Calculated properties

At the r²SCAN+rVV10 level, covellite CuS shows a volume per atom of 17 A^3/atom. Experiment gives it a volume of 17.04 Å³/atom (diffraction).
At the r²SCAN level, Cs3ZnH5 [I4/mcm] shows a volume per atom of 23 A^3/atom.
At the r²SCAN level, Na2(N3)F [C2/m] shows a volume per atom of 13 A^3/atom.
At the PBE level, Cr3Si-type Mo3Os shows a volume per atom of 16 A^3/atom. In experiments on it, the volume is 15.34 Å³/atom (diffraction).
At the r²SCAN level, Zr2Ni6Zn [C2/m] shows a volume per atom of 13 A^3/atom.
According to r²SCAN+rVV10, BI3 [P63/m] has a volume per atom of 38 A^3/atom. Experiment gives it a volume of 38.96 Å³/atom (diffraction).
According to r²SCAN, Cs2K2Au2O [I4/mmm] has a volume per atom of 36 A^3/atom.
At the r²SCAN level, Cs2CaSi4 [Cmcm] shows a volume per atom of 38 A^3/atom.
At the r²SCAN level, ThPtGe [P-62m] shows a volume per atom of 22 A^3/atom.
At the r²SCAN level, NiCu2ZnSb2 [R3m] shows a volume per atom of 17 A^3/atom.
At the r²SCAN+rVV10 level, Be2NF [Pmmn] shows a volume per atom of 8 A^3/atom.
According to r²SCAN+U, Hg2FeWO6 [P-1] has a volume per atom of 14 A^3/atom.
At the r²SCAN level, NaLiBa2F6 [P4/mbm] shows a volume per atom of 14 A^3/atom.
According to r²SCAN+rVV10, ZrSnS4 [P-3m1] has a volume per atom of 23 A^3/atom.
At the r²SCAN+rVV10 level, SrLaNI2 [C2/m] shows a volume per atom of 32 A^3/atom.
According to r²SCAN, Na2CrMn3As3 [C2/c] has a volume per atom of 20 A^3/atom.